Simulation summary

When BaCaSnSb2 [Cmc21] is calculated with DFT-r2SCAN, the enthalpy of formation is -0.90 eV per atom. We ran DFT-HSE06 on TaWNb2C4 [Pmm2] (remark: doubtful: it includes the strain energy of another functional's geometry) and found that its enthalpy of formation is -0.21 eV per atom. We ran DFT-PBEsol on orthorhombic YCo [Cmcm, #63] (in the unit cell of YGe) (remark: without LO-TO splitting) and found that its maximum zone-center phonon frequency (no LO-TO splitting) is 311 cm-1. We ran evGW@r2SCAN on Ba3Y4O9 [R3] and found that its calculated lowest direct bandgap is 5.153 eV. Measurements on Ba3Y4O9 (R3) find a band gap of 5.59 eV (powder, diffuse reflectance). We ran DFT (LDA) on LiAgIn2Se4 [I-4] (remark: doubtful: it includes the strain energy of another functional's geometry) and found that its enthalpy of formation is -0.58 eV per atom. We ran rVV10 on monoclinic SbSeS [Cm, #8] (remark: doubtful: the cell and its end members may not have kept one structure) and found that its enthalpy of mixing ΔH$_{mix}$ from the C2/m end members SbSe$_{2}$ and SbS$_{2}$ is 9.011 meV per atom. We ran MACE-MPA-0 (machine-learned potential) on tetragonal Rb$_{2}$ZnCl$_{2}$Br$_{2}$ [I4/mmm, #139] and found that its G$_{VRH}$ is 7.50 GPa, its E$_{VRH}$ is 19.44 GPa, its c$_{11}$ is 28.84 GPa, its c$_{12}$ is 10.08 GPa, its c$_{13}$ is 9.89 GPa and its c$_{33}$ is 25.33 GPa. When tetragonal SnGeS$_{4}$ [I$\bar{4}$, #82] ((100) biaxial strain, ε = +1.5%) is calculated with DFT-PBEsol (remark: without LO-TO splitting), the maximum zone-center phonon frequency (no LO-TO splitting) is 382 cm-1. When tetragonal CdGa$_{2}$Se$_{4}$ [P$\bar{4}$2m, #111] is calculated with PET-OMAD-S+D3(BJ) (machine-learned potential), the lowest ω$_{opt}$(Γ) (< 0 if imaginary) is 57.10 cm-1. When D022 VPd3 [I4/mmm] (+1% biaxial strain in the (001) plane) is calculated with DFT-r2SCAN, the average volume per atom is 14.6 Å^3/atom. Measurements on unstrained VPd3 (I4/mmm) find a volume of 14.34 Å³/atom (diffraction). When orthorhombic Ba$_{2}$AuO$_{3}$ [Immm, #71] is calculated with vdW-DF-cx, the enthalpy of formation is -2.05 eV per atom. When K3Ta2BiO9 [P-3m1] (+1.5% biaxial strain in the (0001) plane) is calculated with MACE-MPA-0 (machine-learned potential) (remark: without LO-TO splitting), the maximum zone-center phonon frequency (no LO-TO splitting) is 785 cm-1. When orthorhombic TaVSn [Imma, #74] is calculated with DFT-r2SCAN, the average volume per atom is 17.4 Å^3/atom. When LiZnPSe4 [I-4] is calculated with DFT-r2SCAN, the hole effective mass (harmonic mean over directions) is 0.804 m0. We ran PET-OMat-S (machine-learned potential) on rhombohedral YNiGe$_{2}$ [R$\bar{3}$m, #166] and found that its enthalpy of formation is -0.65 eV per atom. When orthorhombic NbPS [Immm, #71] is calculated with DFT-HSE06, the enthalpy of formation is -0.97 eV per atom.